According to PBE, orthorhombic LiAg₃O₂ in #72 (+1% biaxial strain in the (001) plane) has a distance from oxygen to the furthest atom in its first coordination sphere of 2.159 Å and a lattice strain perpendicular to the (001) planes of -0.644 %.
According to PBEsol, infinite-layer SrCuO₂ in #123 has a bulk elastic modulus of 122 GPa.
At the PBEsol level, monoclinic Mg₃Zn₅S₄Se₄ in #6 (-1.5% uniaxial strain along [010]) shows an electron band mass of 0.16 m0.
At the LDA level, monoclinic SnGe₄Si in #5 (+5.4% shear strain between [100] and [010]) (remark: doubtful: so small a gap may close between the k-points) shows a calculated band gap of 0.0 eV.
According to PET-OMat-S (machine-learned potential), chalcopyrite magnesium silicon arsenide has a lowest q = 0 optical phonon frequency ν_opt (minus sign if imaginary) of 76.32 cm⁻¹.
At the SevenNet-0 (machine-learned potential) level, tetragonal Cd₂HfZrO₆ in #123 shows a G_VRH of 49.41 GPa, an E_VRH of 133.5 GPa, a C11 of 212.4 GPa, a C12 of 154.3 GPa, a C13 of 80.90 GPa and a C33 of 286.1 GPa.
At the PET-OMat-S (machine-learned potential) level, trigonal Cd₂STe in #156 (+3% biaxial strain in the (0001) plane) (remark: without LO-TO splitting) shows a highest optical phonon frequency at Γ of 236 cm⁻¹.
At the PET-MAD-S 1.6 (machine-learned potential) level, rhombohedral GaAl₃PAs₃ in #160 (+1% biaxial strain in the (0001) plane) shows an elastic strain energy of 2.244 meV atom⁻¹ and a mean in-plane stress (negative in compression) of 1.566 GPa.
According to PET-OMat-S (machine-learned potential), monoclinic SnGe₃Se₄ in #12 (-1% biaxial strain in the (001) plane) has a volume of 24 A^3/atom.
At the r2SCAN+rVV10 level, hexagonal Mg₂Ge₃O₈ in #186 shows an electron band mass of 0.32 m0.
According to MACE-MPA-0 (machine-learned potential), tetragonal Sr₃HfTi₂O₉ in #123 (+2.25% shear strain between [100] and [001]) (remark: doubtful: the cells may differ in a second way, such as a distortion that only some of them made, so their differences needn't come from the stated change) has an elastic strain energy of 0.446 meV atom⁻¹.
At the PBEsol level, WZ indium arsenide shows a volume of 28 A^3/atom. In the lab, InAs (F-43m) shows a volume of 27.79 Å³/atom (diffraction).